Formula; Space group; Case; Theory; Remark; Result; measured
Cu1 Te2 Ti1; P3m1, trigonal; -; r²SCAN; -; net magnetization 0.25 μB/atom; -
Fe1 Ge2 Tc4 V1; P4/mmm, tetragonal; -; PBE; -; "largest local moment 2.30 μ_B; magnetization 0.00 T; spin polarization ratio at the Fermi energy (absolute value) 0.0 %; magnetic energy difference ΔE = E_other − EFM (lowest-energy other order) -4 meV per magnetic atom"; -
Mg1 O2 Zn1; P4/mmm, tetragonal; -; r²SCAN; -; enthalpy of formation -2.26 eV atom⁻¹; -
Ac2 Bi1 Te1; R-3m, rhombohedral; -; isotropic Eliashberg theory in PBEsol; -; isotropic Migdal–Eliashberg critical temperature 0.0 K; -
Mo1 O6 Rb1 V1; Cc, monoclinic; -; r²SCAN; -; net magnetization 0.00 μB/atom; -
Cl1 F6 O2 P1; Cmm2, orthorhombic; -; the Bethe-Salpeter equation for an X-ray absorption spectrum (on r2SCAN's bands); -; BSE absorption cross-section at the first O K-edge peak 3.541 Mb; -
kotoite (Mg3(BO3)2); -; carriers: electrons; a model fitted to full electron-phonon transport (PBEsol, on bands fitted to HSE06's); -; peak directionally averaged thermoelectric power factor for electrons, predicted by a model fit to full matrix elements 3.9 μW/(cm K²); -
CaLaMg2; Fm-3m; -; r²SCAN; -; "mass per unit volume 3.00 g/cm3; E_hull (compound itself excluded from the hull) -7 meV atom⁻¹; atomisation energy per atom 2.48 eV atom⁻¹; density of states at the Fermi level 1.01 per eV per atom"; -
scheelite-type AgReO4; -; -; r²SCAN; -; volume per atom 13.9 Å³ per atom; volume = 14.18 Å³/atom (297 K, diffraction)
SnSO4; Pnma; -; G0W0 with spin-orbit coupling; -; calculated bandgap 6.52 eV; -
K1 Sb1 Sn2 Te4; C2/m, monoclinic; -; r2SCAN+rVV10; without LO-TO splitting; highest Γ-point phonon frequency 146 cm^-1; -
Sm3CuSnS7; P63; -; HSE06; 4f levels left out; calculated Eg^dir 2.65 eV; -
Li1 O1 Zn1; R-3m, rhombohedral; -; rev-vdW-DF2; -; "mass per unit volume 3.66 g/cm3; E_hull (compound itself excluded from the hull) 181 meV atom⁻¹"; -
3R-WSe2; R3m, rhombohedral; -; optB86b-vdW; -; calculated bandgap 1.00 eV; WSe2 (P63/mmc): band gap = 1.2 eV (n-type)
Ge1 P4 Sr2; I-42d, tetragonal; -; r²SCAN; -; net magnetization 0.00 μB/atom; -
Br4 Cu3 Ga3 Se4; P-4, tetragonal; -; r²SCAN; -; volume per atom 25.2 Å³ per atom; -
Li1 Nb1 O6 Sr3; R-3c, rhombohedral; -; HSE06; without LO-TO splitting; highest Γ-point phonon frequency 744 cm^-1; -
Cd2 La1 O6 Sb1; P-1, triclinic; -; r²SCAN; -; volume per atom 13.4 Å³ per atom; -
cubic perovskite BaNbO3; -; -; linear response in r2SCAN; -; λep (r2SCAN) 0.20; -
Al1 B2; P6/mmm, hexagonal; -; r²SCAN; -; enthalpy of formation -0.04 eV atom⁻¹; formation enthalpy = -0.231 eV/atom (hexagonal)
Zr3CdAl; Cmmm; -; isotropic Eliashberg theory in r2SCAN; -; isotropic Migdal–Eliashberg critical temperature 4.4 K; -
Ge1 S1 Se1 Sr1; Pmc2_1, orthorhombic; -; r2SCAN+rVV10; -; volume per atom 24.3 Å³ per atom; -
tetragonal YC2; I4/mmm; -; PBE; -; "mass per unit volume 4.48 g/cm3; E_hull (compound itself excluded from the hull) 63 meV atom⁻¹; atomisation energy per atom 6.85 eV atom⁻¹; density of states at the Fermi level 0.26 per eV per atom"; density = 4.53 g/cm³ (tetragonal), cohesive energy = 6.81 eV per atom (tetragonal, atomization energy from thermochemical data at 298 K)
B1 Be1 P1 V2; P-6m2, hexagonal; -; r²SCAN; -; "mass per unit volume 4.86 g/cm3; density of states at the Fermi level 0.289 per eV per atom"; -
Br7 Rh3 S1; P3m1, trigonal; -; the Bethe-Salpeter equation (on r2SCAN's bands); -; "first bright exciton's total oscillator strength 0.07 per nm³; exciton singlet–triplet splitting 277.2 meV; lowest bright exciton oscillator strength for optimally polarised light 0.1 per nm³; BSE-calculated electron–hole binding energy of the lowest-lying spin-singlet exciton 0.432 eV; energy of the first bright exciton relative to the lowest singlet exciton 352 meV; E(first non-dark singlet) − E(S1) 247 meV"; -
Cu1 Pd2 Rb3 Te2; C2/m, monoclinic; -; r²SCAN; -; net magnetization 0.00 μB/atom; -
Ga1 Na1 Te2; R3m, rhombohedral; -; r²SCAN; -; net magnetization 0.00 μB/atom; -
Au1 I4 Na1 O12; P1, triclinic; -; r²SCAN; -; "mass per unit volume 5.40 g/cm3; E_hull (compound itself excluded from the hull) 7 meV atom⁻¹; atomisation energy per atom 2.85 eV atom⁻¹"; -
Ba1 F6 Pb1; R-3, rhombohedral; -; PBEsol; -; volume per atom 15.0 Å³ per atom; Ba1 F6 Pb1 (R-3m): volume = 15.08 Å³/atom (diffraction)
Li1 Pd2 Y1; Fm-3m, cubic; -; PBE; -; "mass per unit volume 6.94 g/cm3; E_hull (compound itself excluded from the hull) 35 meV atom⁻¹; atomisation energy per atom 3.98 eV atom⁻¹; density of states at the Fermi level 0.42 per eV per atom"; -
Cl6 La1 Na1 Pb1; P3, trigonal; -; r²SCAN; -; electronic contribution to the dielectric constant 3.89; -
BaLaO(BO3); P-6m2; -; HSE06, on the structure from r2SCAN, of the electrons alone, at long wavelengths; -; "birefringence at the HSE06 level 0.031; n (HSE06) 1.815"; -